{"formula": "K2CoTiO4", "sg": "Pmm2", "xc": "DFT (PBEsol)", "lattice constant a [Å]": 2.948, "lattice constant b [Å]": 4.543, "lattice constant c [Å]": 7.086, "density [g/cm³]": 4.356, "mean distance to the nearest neighbour [Å]": 2.066, "shortest distance from K to its first shell of neighbours [Å]": 2.427}
{"formula": "AgCuAl4", "sg": "No. 123", "xc": "PET-OMat-S (machine-learned potential)", "formation energy [eV per atom]": 0.07}
{"formula": "stishovite (SiO2)", "sg": "P42/mnm", "case": "at 4 GPa", "xc": "vdW-DF", "enthalpy relative to the P41212 structure [meV/atom]": 41.41}
{"formula": "ordered In0.5Ga0.5N", "sg": "No. 156", "xc": "DFT (PBEsol)", "hole mass (harmonic mean over directions) [m_e]": 0.143}
{"formula": "Te-I", "case": "-2.25% biaxial strain in the (0001) plane", "experimental value": "unstrained Te (crystalline tellurium, P3121): highest zone-centre phonon = 142 cm⁻¹ (Raman scattering)", "xc": "r2SCAN+rVV10", "remark": "without LO-TO splitting", "highest zone-center phonon frequency [cm⁻¹]": 133}
{"formula": "FeCo7", "sg": "No. 187", "case": "-0.8% biaxial strain in the (0001) plane", "xc": "MEAM (force field)", "volume [Å³ per atom]": 11.1}
{"formula": "HgCdSSe", "sg": "No. 25", "xc": "revPBE", "shear modulus (Hill average) [GPa]": 13.58, "Young's modulus (Hill average) [GPa]": 37.01, "Poisson's ratio (Hill average)": 0.362, "longitudinal speed of sound in a polycrystal [km/s]": 3.240, "transverse speed of sound in a polycrystal [km/s]": 1.506, "elastic Debye temperature [K]": 163.6}
{"formula": "GeSi4C", "sg": "No. 156", "case": "+2% biaxial strain in the (0001) plane", "xc": "DFT (PBEsol)", "strain normal to the (0001) plane [%]": -0.900}
{"formula": "BaSrZrTiO6", "sg": "Pmm2", "case": "-1.6% uniaxial strain along [001]", "xc": "hybrid DFT (HSE06)", "calculated band gap [eV]": 3.79}
{"formula": "HfSiTe", "sg": "P4/nmm", "xc": "DFT-LDA", "formation energy [eV per atom]": -0.80}
{"formula": "Ba2TaIrO6", "sg": "No. 123", "case": "+4.5% biaxial strain in the (001) plane", "xc": "DFT (r2SCAN)", "volume [Å³ per atom]": 14.6}
{"formula": "CdBe4SSe4", "sg": "No. 44", "xc": "DFT (PBEsol)", "remark": "doubtful", "hole mass (harmonic mean over directions) [m_e]": 0.468}
{"formula": "ThIr2Si2", "sg": "No. 129", "case": "+3% biaxial strain in the (001) plane, other dimensions held", "xc": "DFT (PBEsol)", "lowest optical phonon at the zone centre (negative if imaginary) [cm⁻¹]": 66.87}
{"formula": "cinnabar-type CdTe", "xc": "DFT-LDA", "remark": "doubtful: it includes the strain energy of another functional's geometry", "energy relative to the wurtzite structure [meV/atom]": 78.27}
{"formula": "LiSbS2", "sg": "No. 164", "xc": "PW91", "hole mass (harmonic mean over directions) [m_e]": 0.678}
{"formula": "WSSe", "sg": "No. 164", "experimental value": "WSSe (P3m1): optical gap = 1.9 eV (film, 1 layer, 0 K, photoluminescence)", "xc": "B3LYP", "calculated band gap [eV]": 1.71}
{"formula": "Sc3Co2Si3", "sg": "No. 63", "case": "at 5 GPa", "xc": "DFT (PBEsol)", "calculated band gap [eV]": 0.00}
{"formula": "CoNiAl2", "sg": "No. 123", "case": "+3% biaxial strain in the (001) plane", "xc": "DFT (PBEsol)", "remark": "doubtful", "energy relative to the unstrained cell [meV/atom]": 6.551}
{"formula": "Mn2Ag3Ni3", "sg": "P-4m2", "xc": "MACE-MPA-0 (machine-learned potential)", "volume [Å³ per atom]": 14.4}
{"formula": "ZrSi2CGe2", "sg": "No. 156", "xc": "PET-OMAD-S (machine-learned potential)", "volume [Å³ per atom]": 16.2}
{"formula": "WS2", "case": "2D slab", "xc": "r2SCAN+SOC", "ionization potential [eV]": 5.71}
{"formula": "BaCo2ZrO6", "sg": "No. 123", "xc": "SevenNet-0 (machine-learned potential)", "shear modulus (Hill average) [GPa]": 29.11, "Young's modulus (Hill average) [GPa]": 81.49, "elastic constant C11 [GPa]": 206.5, "elastic constant C12 [GPa]": 75.92, "elastic constant C13 [GPa]": 105.9, "elastic constant C33 [GPa]": 242.9}
{"formula": "NaHF2", "sg": "No. 166", "case": "-3.6% uniaxial strain along [0001]", "xc": "GW (G0W0@PBE)", "calculated smallest direct gap [eV]": 11.32}
{"formula": "BiTaTe4", "sg": "No. 31", "case": "-1.6% biaxial strain in the (001) plane", "xc": "PBE+D3(BJ)", "lattice constant a [Å]": 3.792, "lattice constant b [Å]": 7.346, "lattice constant c [Å]": 12.88, "density [g/cm³]": 8.334, "mean distance to the nearest neighbour [Å]": 2.817, "shortest distance from Te to its first shell of neighbours [Å]": 2.710}